Task: estimate the DFT (PBE) result for calcium subnitride (R-3m).
Answer: aggregate shear modulus 15.1 GPa, orientation-averaged Young's modulus 39.4 GPa, isotropic Poisson's ratio 0.309, stiffness matrix element C11 101 GPa, stiffness matrix element C12 28.1 GPa and stiffness matrix element C13 5.6 GPa

Experimentally, ErPdBi (F-43m) has a Young's modulus of 110 GPa (half-Heusler, polycrystal, spark plasma sintered, PEM).
Task: estimate the MS2 result for half-Heusler ErPdBi.
Answer: aggregate shear modulus 44.8 GPa, orientation-averaged Young's modulus 116 GPa, isotropic Poisson's ratio 0.294, stiffness matrix element C11 150 GPa, stiffness matrix element C12 65.7 GPa and stiffness matrix element C13 65.7 GPa

Task: estimate the AM05 result for PrRu4P12 (Im-3).
Answer: aggregate shear modulus 106 GPa, orientation-averaged Young's modulus 266 GPa, isotropic Poisson's ratio 0.255, stiffness matrix element C11 320 GPa, stiffness matrix element C12 112 GPa and stiffness matrix element C13 112 GPa

Task: estimate the PBE+D3 result for PbFeO(BO3) (Pnma) (remark: D3 may have made this false).
Answer: aggregate shear modulus 35.1 GPa, orientation-averaged Young's modulus 89.8 GPa, isotropic Poisson's ratio 0.278, stiffness matrix element C11 64.4 GPa, stiffness matrix element C12 32.1 GPa and stiffness matrix element C13 66.6 GPa

Q: What does DFT-LDA give for HfB2O5 (P21/c)?
A: The aggregate shear modulus is 151 GPa, the orientation-averaged Young's modulus is 376 GPa, the isotropic Poisson's ratio is 0.246, the stiffness matrix element C11 is 425 GPa, the stiffness matrix element C12 is 156 GPa and the stiffness matrix element C13 is 118 GPa.

Q: What does DFT (PBE) give for FeGe(OH)6 (P1)?
A: The aggregate shear modulus is 46.5 GPa, the orientation-averaged Young's modulus is 116 GPa and the isotropic Poisson's ratio is 0.243.

Q: What does rev-vdW-DF2 give for MnP-type cobalt monophosphide?
A: The aggregate shear modulus is 112 GPa, the orientation-averaged Young's modulus is 283 GPa, the isotropic Poisson's ratio is 0.263, the stiffness matrix element C11 is 355 GPa, the stiffness matrix element C12 is 140 GPa and the stiffness matrix element C13 is 122 GPa.

Task: estimate the PBE+U result for Sr2Co2O5 (Ima2).
Answer: aggregate shear modulus 43.8 GPa, orientation-averaged Young's modulus 112 GPa, isotropic Poisson's ratio 0.282, stiffness matrix element C11 132 GPa, stiffness matrix element C12 76.8 GPa and stiffness matrix element C13 56.1 GPa

Measurements on CaFeSi2O6 (C2/c) find a shear modulus of 61 GPa (hedenbergite).
Q: What does PBE+D3 give for hedenbergite (CaFeSi2O6)?
A: The aggregate shear modulus is 57.6 GPa, the orientation-averaged Young's modulus is 149 GPa, the isotropic Poisson's ratio is 0.290, the stiffness matrix element C11 is 227 GPa, the stiffness matrix element C12 is 91.0 GPa and the stiffness matrix element C13 is 68.4 GPa.

In experiments on NbO2 (I41/a), the shear modulus is 97.19 GPa (tetragonal, 296 K, Hill average from single-crystal constants, ultrasonic pulse), the Poisson's ratio is 0.318 (tetragonal, 298 K, Hill average from single-crystal constants, ultrasonic pulse), the C11 is 433 GPa (low-temperature phase (distorted rutile), at low temperature), the C12 is 93 GPa (low-temperature phase (distorted rutile), at low temperature) and the C13 is 171 GPa (low-temperature phase (distorted rutile), single crystal, low temperature).
Q: What does r2SCAN+D4 give for α-NbO2 (I41/a)?
A: The aggregate shear modulus is 91.6 GPa, the orientation-averaged Young's modulus is 244 GPa, the isotropic Poisson's ratio is 0.331, the stiffness matrix element C11 is 403 GPa, the stiffness matrix element C12 is 123 GPa and the stiffness matrix element C13 is 178 GPa.

Q: What does vdW-DF3-opt2 give for MgIn2S4 (Imma)?
A: The aggregate shear modulus is 25.7 GPa, the orientation-averaged Young's modulus is 68.7 GPa and the isotropic Poisson's ratio is 0.335.

Experimentally, TaC (Fm-3m) has a shear modulus of 216 GPa (room-temperature experiment of Brown et al. 1966), a Young's modulus of 560 GPa, a Poisson's ratio of 0.24 (face centered cubic), a C11 of 550 GPa (B1, single crystal, neutron data) and a C12 of 150 GPa (B1, single crystal, neutron data).
Task: estimate the r2SCAN0 result for B1 tantalum(IV) carbide.
Answer: aggregate shear modulus 254 GPa, orientation-averaged Young's modulus 617 GPa, isotropic Poisson's ratio 0.216, stiffness matrix element C11 827 GPa, stiffness matrix element C12 130 GPa and stiffness matrix element C13 130 GPa

Measurements on Cu3Au (Pm-3m) find a C11 of 187 GPa (L1_2, single crystal, 298 K) and a C12 of 135 GPa (L1_2, single crystal, 298 K). Measurements on Cu3Au (fcc, Fm-3m) find a Young's modulus of 114.74 GPa (polycrystal).
Task: estimate the revTPSS result for auricupride (Cu3Au).
Answer: aggregate shear modulus 61.0 GPa, orientation-averaged Young's modulus 164 GPa, isotropic Poisson's ratio 0.344, stiffness matrix element C11 221 GPa, stiffness matrix element C12 153 GPa and stiffness matrix element C13 153 GPa

Task: estimate the vdW-DF2 result for BIBO (BIBO).
Answer: aggregate shear modulus 24.9 GPa, orientation-averaged Young's modulus 64.2 GPa, isotropic Poisson's ratio 0.287, stiffness matrix element C11 181 GPa, stiffness matrix element C12 68.0 GPa and stiffness matrix element C13 60.2 GPa

In experiments on TmPO4 (I41/amd), the Young's modulus is 162 GPa (polycrystal, 98% dense) and the Poisson's ratio is 0.303 (polycrystal, 98% dense).
Task: estimate the MS2 result for zircon-type thulium(III) phosphate.
Answer: aggregate shear modulus 71.4 GPa, orientation-averaged Young's modulus 186 GPa, isotropic Poisson's ratio 0.306, stiffness matrix element C11 286 GPa, stiffness matrix element C12 36.9 GPa and stiffness matrix element C13 113 GPa

Experiment gives Ga2O3 (C2/m) a shear modulus of 79.9 GPa (single crystal, resonant ultrasound spectroscopy), a Young's modulus of 209.3 GPa (single crystal, resonant ultrasound spectroscopy) and a Poisson's ratio of 0.295 (β, 298 K, Voigt average of measured single-crystal stiffnesses).
Task: estimate the DFT (PBE) result for monoclinic gallium sesquioxide.
Answer: aggregate shear modulus 68.8 GPa, orientation-averaged Young's modulus 180 GPa, isotropic Poisson's ratio 0.308, stiffness matrix element C11 210 GPa, stiffness matrix element C12 111 GPa and stiffness matrix element C13 115 GPa